{"compound": "ScTeCl", "system": "atomically thin sheet", "method": "HSE06", "electron affinity [eV]": 4.5}
{"compound": "frankdicksonite (BaF2)", "expt.": "volume = 19.86 Å³/atom (diffraction)", "method": "BLYP", "volume [Å³ per atom]": 21}
{"compound": "BaSrHf2O6", "space_group": "P4/mmm", "system": "+1.2% uniaxial strain along [110]", "method": "PET-OMat-S (machine-learned potential)", "energy relative to the unstrained cell [meV/atom]": 1.036, "uniaxial stress, positive in tension [GPa]": 3.047}
{"compound": "Pb3ZrSn2O9", "space_group": "Cmmm", "method": "r²SCAN", "energy of formation [eV per atom]": -2.0}
{"compound": "PbSiGe2", "space_group": "P-4m2", "system": "under uniaxial strain of -3% in the [110] direction", "method": "revTPSS", "density of states within about 0.4 eV of the Fermi level [states/eV per atom]": 0.156}
{"compound": "MnCoPt6", "space_group": "P4/mmm", "method": "r²SCAN", "volume [Å³ per atom]": 15}
{"compound": "Nd2S3", "space_group": "P-3m1", "method": "PBEsol", "volume [Å³ per atom]": 24}
{"compound": "CdI2", "system": "atomically thin sheet, biaxially strained in plane by +2%", "method": "MACE-MPA-0 (machine-learned potential)", "remark": "without LO-TO splitting", "top optical phonon [cm⁻¹]": 127}
{"compound": "ordered In0.5Ga0.5Te", "system": "atomically thin sheet", "method": "PBEsol", "mean distance to the nearest neighbour [Å]": 2.678, "height between the outermost atoms [Å]": 5.286, "lattice constant a [Å]": 4.164, "mean distance from the Te site to its 3 nearest neighbours [Å]": 2.755}
{"compound": "ZnGeO3", "space_group": "R3c", "system": "with the lattice vectors of ZnSnO3", "method": "PBEsol", "remark": "doubtful: the gap is so narrow that the bands may be inverted", "mean electron mass [electron masses]": 0.13}
{"compound": "CoO", "space_group": "R3m", "expt.": "CoO (Fm-3m): volume = 9.71 Å³/atom (diffraction)", "method": "PBEsol", "volume [Å³ per atom]": 11}
{"compound": "Bi3SbTe6", "space_group": "Pm", "system": "under uniaxial strain of -1.2% in the [100] direction", "method": "rev-vdW-DF2", "remark": "doubtful: the gap is so narrow that the bands may be inverted", "mean electron mass [electron masses]": 0.08}
{"compound": "RuCoPd2Si8", "space_group": "P4mm", "method": "MACE-MPA-0 (machine-learned potential)", "lowest optical phonon at the zone centre (negative if imaginary) [cm⁻¹]": -27.76}
{"compound": "TaNBr", "space_group": "Cmmm", "system": "at 6 GPa", "method": "revPBE", "density of states within about 0.2 eV of the Fermi level [states/eV per atom]": 0.420}
{"compound": "cristobalite-type BAsO4", "space_group": "I-4", "system": "+3% biaxial strain in the (001) plane", "expt.": "unstrained BAsO4 (I-4): volume = 11.26 Å³/atom (diffraction)", "method": "PET-OMat-S (machine-learned potential)", "volume [Å³ per atom]": 12}
{"compound": "Ga4Al3PAs6", "space_group": "R3m", "method": "PBEsol", "lattice constant a [Å]": 3.988, "lattice constant c [Å]": 68.35, "density [g/cm³]": 4.447, "mean distance to the nearest neighbour [Å]": 2.433, "shortest distance from P to its first shell of neighbours [Å]": 2.369, "longest distance from P to its first shell of neighbours [Å]": 2.416}
{"compound": "NaNbO3", "space_group": "R3m", "method": "WC", "remark": "doubtful: it includes the strain energy of another functional's geometry", "energy relative to the Pm-3m structure [meV/atom]": -6.11}
{"compound": "LaFe3Si2", "space_group": "P6/mmm", "method": "WC", "remark": "not the ground state", "density of states within about 0.2 eV of the Fermi level [states/eV per atom]": 1.138, "spin polarisation near the Fermi level [%]": -61.05, "largest spin moment on one atom [μB]": 1.265}
{"compound": "ordered Sn0.2Si0.8C", "space_group": "R3m", "system": "strained +1.5% in shear between [1-100] and [0001]", "method": "GFN1-xTB (tight binding)", "hole mass (harmonic mean over directions) [m_e]": 1.158, "energy relative to the unstrained cell [meV/atom]": 0.760, "shear stress [GPa]": 1.392}
{"compound": "InGaS3", "space_group": "R32", "expt.": "InGaS3 (P61): band gap = 2.73 eV (imaging spectroscopic ellipsometry)", "method": "LDA", "calculated smallest direct gap [eV]": 0.539}
{"compound": "CdVN2", "space_group": "R-3m", "system": "with the lattice vectors of MnVN2", "method": "PBE", "mean Fermi velocity [10⁵ m/s]": 1.863, "largest spin moment on one atom [μB]": 0.909}
{"compound": "BaSrZr2O6", "space_group": "P4/mmm", "system": "+3% biaxial strain in the (001) plane", "method": "r²SCAN", "remark": "doubtful", "hole mass (harmonic mean over directions) [m_e]": 1.342, "energy relative to the unstrained cell [meV/atom]": 27.06}
{"compound": "Cd3ZnS2Se2", "space_group": "Pm", "system": "-0.75% uniaxial strain along [010]", "method": "PBE", "longest distance from Se to its first shell of neighbours [Å]": 2.670, "mean transverse strain [%]": 0.242}
{"compound": "zinc-blende VN", "expt.": "VN (Fm-3m): volume = 8.77 Å³/atom (diffraction)", "method": "PBE", "remark": "not the ground state", "volume [Å³ per atom]": 11}